C15 LaRh2 (Fd-3m, #227) | HSEsol | volume per atom: 17.9 Å³/atom [experimental value: volume 18.49 Å³/atom (diffraction)]
CsB3O5 (P2_12_12_1, #19) | MS2 | volume per atom: 13.8 Å³/atom [experimental value: volume 13.35 Å³/atom (diffraction)]
alpha-Fe2O3 (R-3c, #167) | r²SCAN+D3 | volume per atom: 9.9 Å³/atom [experimental value: volume 10.06 Å³/atom (diffraction)]
Sr2CuO2Cl2 (I4/mmm, #139) | B3LYP | volume per atom: 18.8 Å³/atom [experimental value: volume 17.63 Å³/atom (diffraction)]
Ba2ZnSi2O7 (C2/c, #15) | r²SCAN | volume per atom: 14.9 Å³/atom [experimental value: volume 14.81 Å³/atom (293 K, diffraction)]
CaV2O6 (C2/m, #12) | LDA | volume per atom: 13.1 Å³/atom
MnP-type PdGe (Pnma) | revPBE | volume per atom: 16.9 Å³/atom [experimental value: volume 15.75 Å³/atom (diffraction)]
wolframite-type MgWO4 (P2/c, #13) | vdW-DF-cx | volume per atom: 11.0 Å³/atom [experimental value: volume 11.00 Å³/atom (diffraction)]